Calculated properties

Crystal; Space group; Case; Functional; Remark; Heat of formation [eV/atom]; experimental value
Ni3In; P63/mmc; -; HSE06; doubtful; -0.13; formation enthalpy -46.93 kJ/mol (298.15 K, experimental value quoted from Schmid)
Sc₃IrRhSn; I4/mmm; -; PET-MAD-S 1.6 (machine-learned potential); -; -0.93; -
CsRbLi₂GeO₄; P1̄; -; PBEsol; -; -1.90; -
silver bismuth telluride (AgBiTe₂); R3̄m; initial structure: P3̄m1; r2SCAN+rVV10; -; -0.19; -
ReWS₃Se; P3m1; -; rVV10; -; -0.51; -
MnCr₂Co₃; C2/m; -; r2SCAN+rVV10; doubtful: a missing or small moment may come from starting with too little spin, or none; 0.30; -
HfSi₆C₃Ge₄; R3m; -; SOGGA; doubtful: it includes the strain energy of another functional's geometry; 0.24; -
NpSb2; Cmce; -; PBEsol; -; -0.11; -
infinite-layer SrCuO₂; -; -; SevenNet-0 (machine-learned potential); -; -1.75; -
LaPd; P63/mmc; -; RPA@r2SCAN; -; -0.69; LaPd (Cmcm): formation enthalpy -150 kJ/mol (298 K, high temperature calorimetry)
V₃NbHf₂N₆; P3m1; -; r²SCAN; -; -1.42; -
PbZnSSe; R3̄m; -; r²SCAN; -; -0.57; -